First-principles data

Compound	Space group	System	Method	Remark	Result	measured
hexagonal beta-CCuNS	-	shear strain of +5.4% between the [0001] and [1-100] directions	DFT-r2SCAN	without LO-TO splitting	highest zone-center phonon frequency 2205 cm⁻¹	unstrained CCuNS (3-layer polytype, R3m): highest zone-centre phonon = 2173 cm⁻¹ (powder, Raman)
Sr2SiO4 (strontium orthosilicate)	P21/m	-	DFT-PBEsol	-	bulk modulus 66 GPa	-
ScTa5	P-62m	-	LAK	-	formation energy 0.26 eV per atom	-
BiCo4Mn4Sb3	P-43m	-	AM05	-	density of states within about 0.4 eV of the Fermi level 0.693 states/eV per atom; spin polarisation near the Fermi level 66.19 %; largest spin moment on one atom 3.164 μB	-
In3Ti4	P6/mmm	-	DFT-HSE06	without LO-TO splitting	highest zone-center phonon frequency 277 cm⁻¹	-
ordered PbSe0.8Te0.2	C2/m	+1.5% strain along [001], no Poisson relaxation	DFT-HSE06	-	theoretical smallest direct gap 0.918 eV; energy relative to the unstrained cell 1.490 meV/atom; uniaxial stress, positive in tension 1.043 GPa	-
NiC2N2SeS	Cm	-1.5% uniaxial strain along [010]	HISS	-	largest spin moment on one atom 1.621 μB	-
Al2SiTi3Zr3	P-62m	keeping the Zr3Ti3Sn2Si lattice	r²SCAN+SOC	-	density of states within about 0.2 eV of the Fermi level 1.050 states/eV per atom	-
ScFeO3	Amm2	-	DFT-PBEsol	not the ground state	density of states within about 0.2 eV of the Fermi level 0.386 states/eV per atom; spin polarisation near the Fermi level -39.87 %; largest spin moment on one atom 3.291 μB	ScFeO3 (R3c): ordered moment = 3.71 μB (for Fe, 5 K, neutron powder diffraction)
CuInSe2 (copper indium diselenide)	I-42m	-	r²SCAN+D4	-	static dielectric constant 10.6	CuInSe2 (I-42d): static permittivity = 13.6
ordered GaP0.8Sb0.2	R3m	-	DFT-r2SCAN	-	lowest optical phonon at the zone centre (negative if imaginary) 44.23 cm⁻¹	-
Sr3OTe2	P-3m1	-	mBEEF	-	theoretical band gap 2.13 eV	-
Al2CuHf2Ni3	P-4m2	-	DFT-HSE06	-	volume 14.1 Å³ per atom	-
Al2O3 (alumina)	P63/mmc	-	AM05	-	theoretical smallest direct gap 4.174 eV	Al2O3 (α (sapphire), R-3c): band gap = 8.8 eV
ordered Mg0.75Zn0.25O	Pmmm	-1.2% (001) biaxial strain	DFT-PBEsol	-	lowest optical phonon at the zone centre (negative if imaginary) 153.6 cm⁻¹; mean lattice thermal conductivity at 300 K 21.45 W/(m K); mean lattice thermal conductivity at 300 K with a single isotope of each element 22.28 W/(m K)	-
KLuO2	P63/mmc	-	DFT-HSE06	-	theoretical band gap 5.44 eV	-
orthorhombic barium metasilicate	-	-	TASK	-	theoretical band gap 7.43 eV	-
Ru3Ta2Ti	P4/mmm	-	r²SCAN+SOC	-	density of states within about 0.2 eV of the Fermi level 0.875 states/eV per atom	-
Al2As2InP	I-4m2	-	DFT-r2SCAN	without LO-TO splitting	highest zone-center phonon frequency 406 cm⁻¹	-
Sc4Nb3Se	Cmmm	-	DFT-HSE06	-	density of states within about 0.2 eV of the Fermi level 0.748 states/eV per atom	-
HgSiTe	P3m1	-	N12-SX	-	density of states within about 0.4 eV of the Fermi level 0.273 states/eV per atom	-
CuInS3Sn	P21/m	-	SevenNet-l3i5 (machine-learned potential)	-	formation energy -0.37 eV per atom	-
GeTi	Immm	-	DFT-r2SCAN	without LO-TO splitting	highest zone-center phonon frequency 297 cm⁻¹	-
MoNiRuW	Pmm2	-	DFT-PBEsol	-	density of states within about 0.2 eV of the Fermi level 0.939 states/eV per atom; mean Fermi velocity 3.469 10⁵ m/s; shear modulus (Hill average) 111.8 GPa; Young's modulus (Hill average) 297.7 GPa; Drude plasma energy (mean over directions) 5.398 eV; resistivity times mean free path, ρλ (mean over directions) 7.399 10⁻¹⁶ Ω m²	-
WGe2 (tungsten digermanide)	I4/mmm	-	DFT-PBEsol	-	lowest optical phonon at the zone centre (negative if imaginary) 171.4 cm⁻¹	-
GeInTe2	R-3m	+3% (0001) biaxial strain	DFT-PBEsol	-	volume 28.0 Å³ per atom	-
Al2INaS3	Cm	-2.25% (001) biaxial strain	MACE-MPA-0 (machine-learned potential)	-	energy relative to the unstrained cell 5.662 meV/atom; mean in-plane stress, positive in tension -1.558 GPa	-
MnNbPt2	I4/mmm	-	DFT (LDA)	not the ground state	density of states within about 0.2 eV of the Fermi level 0.685 states/eV per atom; mean Fermi velocity 4.069 10⁵ m/s; spin polarisation near the Fermi level -23.15 %; largest spin moment on one atom 2.809 μB	-
CaO (calcium oxide)	P63/mmc	-	DFT-PBEsol	without LO-TO splitting	highest zone-center phonon frequency 522 cm⁻¹	CaO (Fm-3m): highest zone-centre phonon = 295 cm⁻¹ (infrared dielectric response)
YScO3 (yttrium scandate)	Imma	-	MACE-MPA-0 (machine-learned potential)	-	volume 12.9 Å³ per atom	-
Ca2V2O7 (calcium pyrovanadate)	P-1	+2% (001) biaxial strain	HSEsol	-	theoretical band gap 4.43 eV	unstrained Ca2V2O7 (P-1): band gap = 2.67 eV (powder, UV-visible absorption edge)
ordered Cd0.2Zn0.8S	R3m	-	r²SCAN+D4	doubtful: it includes the strain energy of another functional's geometry	formation energy -0.98 eV per atom	-